DFT results

Task: estimate the vdW-DF-C09 result for ordered Mg0.75Cd0.125Zn0.125O (No. 10) (+1% biaxial strain in the (010) plane).
Answer: elastic strain energy 2.143 meV/atom and average in-plane stress (σxx + σyy)/2 (tensile > 0) 3.337 GPa

Q: What does PBEsol give for hafnium germanate (No. 115) (remark: without LO-TO splitting)?
A: The highest-frequency Γ mode without LO–TO splitting is 739 cm^-1.

Task: estimate the r2SCAN result for Li2Ag3 (No. 139) (+1.6% biaxial strain in the (001) plane).
Answer: calculated electronic band gap 0.0 eV

Task: estimate the PBEsol result for Bi3Se4Br (No. 12).
Answer: cell volume per atom 28 Å³ per atom

Q: What does PBEsol give for InGaAlN3 (No. 156) (+2.25% biaxial strain in the (0001) plane, other dimensions held)?
A: The mean nearest-neighbor separation is 1.980 Å, the shortest bond length from N to its first coordination sphere is 1.900 Å and the distance from nitrogen to the furthest atom in its first coordination sphere is 2.214 Å.

Q: What does optB86b-vdW give for CoPtAl2 (No. 123)?
A: The net spin moment is 0.2 μ_B/atom.

Task: estimate the PBE+U result for Mn2VCr3O8 (No. 12).
Answer: largest local spin magnetic moment μ_spin 4.570 Bohr magnetons

Q: What does SCAN give for NaCl-type lanthanum monoxide?
A: The mean density of states in a window of roughly ±0.2 eV centred on EF is 0.480 states/eV per atom and the avg. Fermi velocity vF is 7.364 10⁵ m/s.

Task: estimate the PBEsol result for MgCu3O4 (Pm).
Answer: volumetric mass density 5.206 g cm⁻³, mean nearest-neighbor separation 1.913 Å, unit-cell edge length a 5.104 Å, unit cell dimension b 3.259 Å, c lattice constant 5.372 Å and cell angle beta (conventional cell) 95.42 degrees

Q: What does PBE give for orthorhombic magnesium silicon nitride (No. 33) (+1% uniaxial strain along [100])?
A: The reciprocal of the direction-averaged inverse hole effective mass is 1.429 mₑ, the elastic strain energy is 0.787 meV/atom and the axial stress under uniaxial loading (tensile positive) is 2.435 GPa.

Task: estimate the PBEsol result for ordered CuIn0.5Ga0.5Se2 (No. 82) (+1.5% uniaxial strain along [001]).
Answer: strain averaged over the two transverse directions -0.587 %

Task: estimate the HSE06@PBE result for ordered CdS0.75Se0.25 (No. 156) (at 4 GPa).
Answer: calculated minimum vertical band gap 1.718 eV

Q: What does optB86b-vdW give for HfVO4 (I41md)?
A: The mean density of states in a window of roughly ±0.4 eV centred on EF is 0.375 states/eV per atom, the near-EF spin polarization is 95.46 % and the largest local spin magnetic moment μ_spin is 1.004 Bohr magnetons.

Q: What does LDA give for Ce2TiO6 (No. 164)?
A: The calculated minimum vertical band gap is 1.105 eV.

Q: What does PET-OMat-S (machine-learned potential) give for Pd3Cu3Sn2 (No. 160)?
A: The arithmetic mean of the Voigt and Reuss shear moduli is 17.86 GPa, the Young's modulus (Voigt–Reuss–Hill average) is 51.20 GPa, the elastic stiffness constant C11 is 192.6 GPa, the elastic stiffness constant C12 is 112.9 GPa, the elastic stiffness constant C13 is 86.50 GPa and the elastic stiffness constant C33 is 193.4 GPa.

Task: estimate the PET-MAD-S 1.6 (machine-learned potential) result for TiPdSi2 (No. 31) (+2% uniaxial strain along [100]).
Answer: cell volume per atom 14 Å³ per atom

Q: What does PBEsol give for TiCd (No. 129)?
A: The mean density of states in a window of roughly ±0.2 eV centred on EF is 0.615 states/eV per atom, the intraband plasma frequency ωp (isotropic average) is 4.317 eV, the intraband plasma energy for polarisation parallel to the basal plane is 4.518 eV, the Drude plasma energy ħω_p along the c axis is 3.882 eV, the (ρλ)_avg over directions is 14.41 10⁻¹⁶ Ω m² and the basal-plane ρλ is 12.70 10⁻¹⁶ Ω m².

Q: What does rev-vdW-DF2 give for Al3B5N8 (No. 25)?
A: The cell volume per atom is 10 Å³ per atom.

Q: What does LDA give for TaNbO5 (No. 107)?
A: The calculated electronic band gap is 1.2 eV.

Task: estimate the PBEsol result for rock-salt zirconium(III) nitride.
Answer: cell volume per atom 12 Å³ per atom
Experiment gives it a volume of 11.99 Å³/atom (diffraction).

Task: estimate the PBE result for HfPtSi (No. 216) (remark: without LO-TO splitting).
Answer: highest-frequency Γ mode without LO–TO splitting 252 cm^-1

Q: What does optB88-vdW give for LiAgS2 (No. 58) (remark: doubtful)?
A: The reciprocal of the direction-averaged inverse hole effective mass is 2.577 mₑ.

Q: What does PBEsol give for Bi4NO4Br (No. 12) (-3% uniaxial strain along [010])?
A: The cell volume per atom is 18 Å³ per atom.

Task: estimate the r2SCAN result for Cu2PbO2 (C2/c) (-2.25% biaxial strain in the (010) plane).
Answer: unit-cell edge length a 7.963 Å, unit cell dimension b 8.609 Å, c lattice constant 5.871 Å, volumetric mass density 8.184 g cm⁻³, mean nearest-neighbor separation 1.928 Å and shortest bond length from Pb to its first coordination sphere 2.275 Å
Measurements on Cu2PbO2 (C2/c) find a = 8.223, b = 8.289, c = 6.015 Å (diffraction, on the paper's own axes).